First-principles data

Task: estimate the SevenNet-0 (machine-learned potential) result for YSc3C2Te2 (P3m1).
Answer: elastic constant C44 57.33 GPa, Poisson's ratio (Hill average) 0.268, longitudinal speed of sound in a polycrystal 5.351 km/s, transverse speed of sound in a polycrystal 3.012 km/s and elastic Debye temperature 373.0 K

Q: What does PBEsol give for hexagonal perovskite CsMgCl$_3$ (remark: without LO-TO splitting)?
A: The top optical phonon is 382 cm-1.

Q: What does PBEsol give for RbTlPdF$_3$Br (Pm) (-2% (001) biaxial strain)?
A: The lowest optical phonon at the zone centre (negative if imaginary) is 36.60 cm⁻¹.

Q: What does HSE06 give for Na$_2$LiRhH$_6$ (P$\bar{3}$m1) (+0.8% (0001) biaxial strain)?
A: The lowest optical phonon at the zone centre (negative if imaginary) is 69.74 cm⁻¹.

Q: What does vdW-DF2 give for Cs3SO4Br (P-43m)?
A: The lowest optical phonon at the zone centre (negative if imaginary) is -25.04 cm⁻¹.

Task: estimate the PBEsol result for Al$_6$MoWCo$_4$ (I4/mmm).
Answer: energy of formation -0.39 eV/atom

Q: What does HSE06 give for Zn$_6$Se$_5$O (Pm) (at the lattice parameters of Zn$_6$S$_5$O)?
A: The calculated band gap is 1.24 eV.

Q: What does LDA give for Hf$_2$PtS$_6$ (P$\bar{3}$m1) (under uniaxial strain of +2% in the [11$\bar{2}$0] direction, other dimensions fixed)?
A: The calculated smallest direct gap is 1.316 eV.

Q: What does MACE-MPA-0 (machine-learned potential) give for Mg4Se3O (P-43m) (on the lattice of Mg4Te3O) (remark: without LO-TO splitting)?
A: The top optical phonon is 283 cm-1.

Q: What does r2SCAN give for CdZnSSe (Pmm2)?
A: The calculated band gap is 1.46 eV.
In experiments on Cd0.5Zn0.5S0.5Se0.5 (wurtzite, P63mc), the band gap is 2.43 eV (film, 300 K, optical transmission).

Q: What does PBEsol+SOC give for HfNi$_2$Si$_2$ (I4/mmm)?
A: The density of states within about 0.2 eV of the Fermi level is 0.532 states/eV per atom.

Q: What does r2SCAN+SOC give for Sr$_4$RuN$_4$ (C2/c)?
A: The calculated band gap is 0.00 eV.

Task: estimate the optB88-vdW result for HgIn2PbBr4 (C2/m).
Answer: mean electron mass 0.33 m_e

Task: estimate the PBEsol result for CaNi$_2$P$_2$ (I4/mmm).
Answer: density of states within about 0.4 eV of the Fermi level 0.499 states/eV per atom and highest zone-centre vibration of the computed cell 380.7 cm⁻¹

Q: What does HSE06 give for Ti$_3$TaIn$_2$ (P$\bar{3}$m1)?
A: The bulk modulus is 131 GPa.

Task: estimate the PBEsol result for Ti$_2$S (P6$_3$/mmc) (remark: without LO-TO splitting).
Answer: top optical phonon 371 cm-1

Q: What does SevenNet-l3i5 (machine-learned potential) give for Ti$_2$RuNiAl$_2$ (P$\bar{6}$m2) (remark: without LO-TO splitting)?
A: The top optical phonon is 334 cm-1.

Q: What does r2SCAN give for Zr$_2$N (P4$_2$/mnm) (at the lattice parameters of Ti$_2$N)?
A: The mean distance to the nearest neighbour is 2.040 Å and the mean distance from the Zr site to its 3 nearest neighbours is 2.076 Å.

Task: estimate the PET-OMAD-S (machine-learned potential) result for ScInW$_2$N$_6$ (Pm).
Answer: bulk modulus 119 GPa

Q: What does GLLB-SC give for Zn$_2$Cd$_3$SSe$_4$ (Imm2)?
A: The mean electron mass is 0.11 m_e.

Q: What does PET-OMat-S (machine-learned potential) give for Y$_4$Co$_4$SiGe$_3$ (I4mm)?
A: The shear modulus (Hill average) is 50.67 GPa, the Young's modulus (Hill average) is 127.4 GPa, the highest zone-centre vibration of the computed cell is 341.0 cm⁻¹, the energy of mixing from YCoSi and YCoGe in the P4/nmm structure is 1.084 meV/atom, the Poisson's ratio (Hill average) is 0.257 and the longitudinal speed of sound in a polycrystal is 4.917 km/s.

Task: estimate the r2SCAN result for ScInAl2N4 (C2/m) (at 2 GPa) (remark: without LO-TO splitting).
Answer: top optical phonon 683 cm-1

Task: estimate the SevenNet-l3i5 (machine-learned potential) result for CdGa$_2$S$_3$Se (P1).
Answer: lowest optical phonon at the zone centre (negative if imaginary) 66.89 cm⁻¹

Task: estimate the EAM (force field) result for CoCuAg8 (Cmmm) (on the lattice of CoCuPt8) (remark: without LO-TO splitting).
Answer: top optical phonon 259 cm-1

Q: What does HSE06 give for AlB$_2$ (P6/mmm) (under uniaxial strain of -1.2% in the [11$\bar{2}$0] direction)?
A: The volume is 8.4 Å³/atom.

Task: estimate the r2SCAN result for AgCu (Amm2).
Answer: density 8.613 g/cm³, mean distance to the nearest neighbour 2.507 Å, lattice constant a 2.773 Å, lattice constant b 10.64 Å, lattice constant c 6.720 Å and mean distance from the Cu site to its 7 nearest neighbours 2.610 Å
In experiments on AgCu (amorphous), the density is 9.75 g/cm³ (metallic glass).

Q: What does LDA give for ScAgCuZn (F$\bar{4}$3m)?
A: The energy of formation is -0.24 eV/atom.

Q: What does HSE06 give for AgAlSe2 (P3m1) (+1.5% uniaxial strain along [1-100])?
A: The calculated smallest direct gap is 1.992 eV, the energy relative to the unstrained cell is 0.858 meV/atom and the uniaxial stress, positive in tension is 1.065 GPa.
Measurements on unstrained AgAlSe2 (I-42d) find a band gap of 2.55 eV.

Task: estimate the SOGGA11-X result for KIrS$_2$ (R3m).
Answer: calculated smallest direct gap 4.503 eV

Q: What does MS2 give for BaSrAuAg (F-43m)?
A: The calculated band gap is 0.00 eV.

Q: What does r2SCAN give for Ca$_3$ZnO$_4$ (Pm)?
A: The density is 3.380 g/cm³, the mean distance to the nearest neighbour is 2.149 Å, the lattice constant a is 4.784 Å, the lattice constant b is 3.833 Å, the lattice constant c is 6.687 Å and the β of the conventional cell is 90.10 °.

Task: estimate the PBEsol result for BaCdOTe (P6$_3$mc).
Answer: bulk modulus 44 GPa